DFT results

InPd<sub>9</sub>Sn<sub>2</sub> in P-3m1 by PBEsol -> density of states within about 0.4 eV of the Fermi level 0.623 states/eV per atom, shear modulus (Hill average) 55.38 GPa, Young's modulus (Hill average) 150.5 GPa, highest zone-centre vibration of the computed cell 206.1 cm⁻¹, energy of mixing from Pd3Sn and Pd3In in the Pm-3m structure 0.824 meV/atom, Poisson's ratio (Hill average) 0.359
Li2BaSrAs2 in P-3m1 by N12 (remark: doubtful) -> mean electronic relative permittivity 11.04, long-wavelength refractive index (mean over directions) 3.322
WNi6Sn in P4/mmm by HSE06 -> density of states within about 0.2 eV of the Fermi level 0.550 states/eV per atom, shear modulus (Hill average) 50.75 GPa, Young's modulus (Hill average) 140.8 GPa, elastic constant C11 296.4 GPa, elastic constant C12 170.8 GPa, elastic constant C13 167.1 GPa
TiZn<sub>3</sub> in P6<sub>3</sub>/mmc by PBEsol -> density of states within about 0.2 eV of the Fermi level 0.491 states/eV per atom
cubic GaSb by PBE0 -> calculated band gap 1.37 eV; vs experiment: band gap = 0.73 eV (zincblende, 300 K)
AuSn in P6/mmm by vdW-DF2 -> volume 29.1 Å³/atom; vs experiment: AuSn (P63/mmc): volume = 22.35 Å³/atom (diffraction)
As<sub>3</sub>B<sub>6</sub>PSb<sub>2</sub> in P1 by PET-OMat-S (machine-learned potential) -> shear modulus (Hill average) 102.6 GPa, Young's modulus (Hill average) 238.3 GPa, highest zone-centre vibration of the computed cell 713.6 cm⁻¹, energy of mixing from B3As2Sb and B3P2Sb in the Imm2 structure 3.357 meV/atom, Poisson's ratio (Hill average) 0.161, Vickers hardness (empirical estimate) 15.50 GPa
MgSr<sub>5</sub> in R32 by r2SCAN -> volume 49.8 Å³/atom
HfMgPd in P4/nmm by r2SCAN -> lattice constant a 3.290 Å, lattice constant c 10.21 Å, density 9.293 g/cm³, mean distance to the nearest neighbour 2.791 Å
AgCdLaSb<sub>2</sub> in P3m1 by PBEsol -> calculated band gap 0.20 eV
Sb<sub>2</sub>Sc<sub>3</sub>Se in Immm by WC -> density of states within about 0.2 eV of the Fermi level 0.392 states/eV per atom
CuIn<sub>2</sub>Pd in Fm-3m by MACE-MPA-0 (machine-learned potential) -> lowest optical phonon at the zone centre (negative if imaginary) 66.54 cm⁻¹
FeRh2In in P4/mmm, -4.5% uniaxial strain along [100], other dimensions held by r2SCAN -> mean distance to the nearest neighbour 2.609 Å, shortest distance from In to its first shell of neighbours 2.736 Å, longest distance from In to its first shell of neighbours 3.135 Å
As<sub>3</sub>Au<sub>2</sub>Ba<sub>3</sub>Pt in R32 by PET-OMat-S (machine-learned potential) (remark: without LO-TO splitting) -> highest zone-center phonon frequency 193 cm-1
Ag<sub>3</sub>Si<sub>2</sub> in R-3m, at the lattice parameters of Cu<sub>3</sub>Si<sub>2</sub> by WC -> calculated band gap 0.00 eV
Al<sub>2</sub>Bi<sub>3</sub>Ga<sub>3</sub>P<sub>2</sub> in R3m by HSE06 -> calculated band gap 0.00 eV
BGa<sub>3</sub>N<sub>2</sub>P<sub>2</sub> in P-4m2 by PBEsol -> bulk modulus 146 GPa
MoSi in P2<sub>1</sub>3 by vdW-DF-C09 -> volume 14.4 Å³/atom
AgGeZn in F-43m by vdW-DF3-opt1 -> density of states within about 0.2 eV of the Fermi level 0.340 states/eV per atom, mean Fermi velocity 10.71 10⁵ m/s
Al<sub>2</sub>As<sub>7</sub>Ga<sub>2</sub>In<sub>3</sub> in I-4m2 by PBEsol -> formation energy -0.28 eV/atom
Cl<sub>6</sub>CsInK<sub>2</sub> in R3, +2% biaxial strain parallel to (0001), zero out-of-plane strain by LDA -> calculated smallest direct gap 3.697 eV
MgRhZr<sub>2</sub> in P4mm by PET-MAD-S 1.6 (machine-learned potential) -> volume 19.7 Å³/atom
Al<sub>3</sub>BN<sub>2</sub>P<sub>2</sub> in P-4m2 by r2SCANh -> calculated smallest direct gap 1.327 eV
Na3Sr3P2Sb in P-62m by DD-RSH-CAM -> calculated smallest direct gap 1.557 eV
W2IrPt in Pmmm by LDA -> density of states within about 0.2 eV of the Fermi level 0.556 states/eV per atom, mean Fermi velocity 4.909 10⁵ m/s
AgAu<sub>2</sub>Ga in P4/mmm by r2SCAN+rVV10 -> density of states within about 0.2 eV of the Fermi level 0.334 states/eV per atom, mean Fermi velocity 10.41 10⁵ m/s, Drude plasma energy (mean over directions) 8.317 eV, Drude plasma energy (in the basal plane) 8.613 eV, Drude plasma energy (along c) 7.692 eV, resistivity times mean free path, ρλ (mean over directions) 8.584 10⁻¹⁶ Ω m²
Na3InI6 in R-3 by PBEsol -> volume 37.2 Å³/atom
coloradoite (HgTe), -3% isotropic strain within the (001) plane by MACE-MPA-0 (machine-learned potential) -> volume 36.2 Å³/atom; vs experiment: unstrained HgTe (F-43m): volume = 33.70 Å³/atom (diffraction)
Ca3Se2Te in P-3m1, at 3 GPa by PBEsol -> volume 25.7 Å³/atom
Ag<sub>3</sub>Al<sub>2</sub>GaLi<sub>3</sub>Sc<sub>3</sub> in Imm2 by LDA (VWN) (remark: doubtful: the gap is so narrow that the bands may be crossed or inverted) -> calculated smallest direct gap 0.033 eV
CsI<sub>2</sub>K<sub>2</sub>ORb in I4mm by PBEsol -> lowest optical phonon at the zone centre (negative if imaginary) 33.45 cm⁻¹, mean electronic relative permittivity 3.123, long-wavelength refractive index (mean over directions) 1.767
B<sub>4</sub>NbTi in P6/mmm by PBEsol -> density of states within about 0.2 eV of the Fermi level 0.237 states/eV per atom, Drude plasma energy (mean over directions) 6.741 eV, Drude plasma energy (in the basal plane) 6.750 eV, Drude plasma energy (along c) 6.723 eV, resistivity times mean free path, ρλ (mean over directions) 8.783 10⁻¹⁶ Ω m², resistivity times mean free path, ρλ (in the basal plane) 8.771 10⁻¹⁶ Ω m²